Calculated properties

rhombohedral neptunyl fluoride (space group R-3m); HISS; max. atomic spin moment m_s: 0.822 μ_B
rhombohedral FeHfLiO6Sn (space group R3); HSEsol (remark: not the ground state); max. atomic spin moment m_s: 4.233 μ_B
trigonal MgMn3Se2Te2 (space group P3m1); GGA-PBEsol; max. atomic spin moment m_s: 4.355 μ_B
NdAlH6 (space group R-3m); PBEsol+U+SOC (remark: not the ground state); max. atomic spin moment m_s: 2.806 μ_B; maximum on-site orbital magnetic moment (absolute value): 3.188 μ_B
Sr3Ru2O7 (space group I4/mmm), +2% biaxial strain in the (110) plane, other dimensions held; HISS; max. atomic spin moment m_s: 1.321 μ_B
monoclinic CrN4Sc3 (space group P2/c); HSE (remark: not the ground state); max. atomic spin moment m_s: 2.851 μ_B
orthorhombic chromium sulfide bromide (space group Pmmn), at the lattice parameters of CrSCl; rev-vdW-DF2; max. atomic spin moment m_s: 2.853 μ_B; vs experimental value: unstrained CrSBr (orthorhombic FeOCl-type, Pmmn): ordered moment = 3.09 μB (for Cr, 1.8 K, neutron powder diffraction)
CsScMnI6 (space group P312), -3% biaxial strain in the (0001) plane; WC; max. atomic spin moment m_s: 4.365 μ_B
tetragonal Cl4Li2Mn (space group I-42m), all spins aligned parallel; HSE; max. atomic spin moment m_s: 4.508 μ_B
tetragonal ClCoO3Sr2 (space group P4/nmm), FM state; HSE (remark: doubtful: the run may have ended in a false, metastable or unconverged electronic or spin state); max. atomic spin moment m_s: 2.345 μ_B; vs experimental value: ClCoO3Sr2 (P4/nmm): ordered moment = 2.82 μB (for Co, 3 K, neutron powder diffraction)
trigonal F6MgMo (space group P-31c), ε_biax = -0.8% in the (0001) plane; r²SCAN; max. atomic spin moment m_s: 1.288 μ_B; E_strained − E_unstrained: 0.300 meV per atom; average in-plane normal stress (+ tensile, − compressive): -0.480 GPa
rhombohedral F6IrLi (space group R-3m); HSE; max. atomic spin moment m_s: 1.377 μ_B
rhombohedral CaLa2MnO6 (space group R-3); PBEsol+SOC; max. atomic spin moment m_s: 2.680 μ_B; maximum on-site orbital magnetic moment (absolute value): 0.023 μ_B
trigonal F6MnNa2 (space group P-31m), FM state; PBEsol+SOC; max. atomic spin moment m_s: 2.688 μ_B; maximum on-site orbital magnetic moment (absolute value): 0.025 μ_B
orthorhombic cobalt(II) titanate (space group Pnma); GGA-PBEsol; max. atomic spin moment m_s: 2.497 μ_B; vs experimental value: CoTiO3 (R-3): ordered moment = 3.08 μB (for Co, at 1.5 K, by neutron diffraction, on a powder)
trigonal BaMoO8V2 (space group P-3m1); HSE12; max. atomic spin moment m_s: 1.563 μ_B
trigonal CsMoO6S (space group P312); r²SCAN; max. atomic spin moment m_s: 0.793 μ_B
HfZrVS6 (space group P3m1), +2.25% shear strain between [11-20] and [1-100]; rev-vdW-DF2; max. atomic spin moment m_s: 1.116 μ_B; E_strained − E_unstrained: 1.697 meV per atom; shear stress: 1.179 GPa
PbVS3 (space group Cmc21); r²SCAN; max. atomic spin moment m_s: 1.044 μ_B
Sr2CoN2O8 (space group C2/m); LDA+U; max. atomic spin moment m_s: 2.592 μ_B
monoclinic CdMnSe2 (space group Cm), ε_biax = -1.6% in the (001) plane; DFT-LDA; max. atomic spin moment m_s: 4.026 μ_B
tetragonal CrO6Sr2Ta (space group P4/mbm); HSE (remark: not the ground state); max. atomic spin moment m_s: 2.782 μ_B; median energy of optical transitions: 9.781 eV
Sr2FeNbO6 (space group C2/m); HSE (remark: not the ground state); max. atomic spin moment m_s: 4.189 μ_B
rhombohedral LuNdO2 (space group R-3m), at the lattice parameters of GdNdO2; HSE; max. atomic spin moment m_s: 3.042 μ_B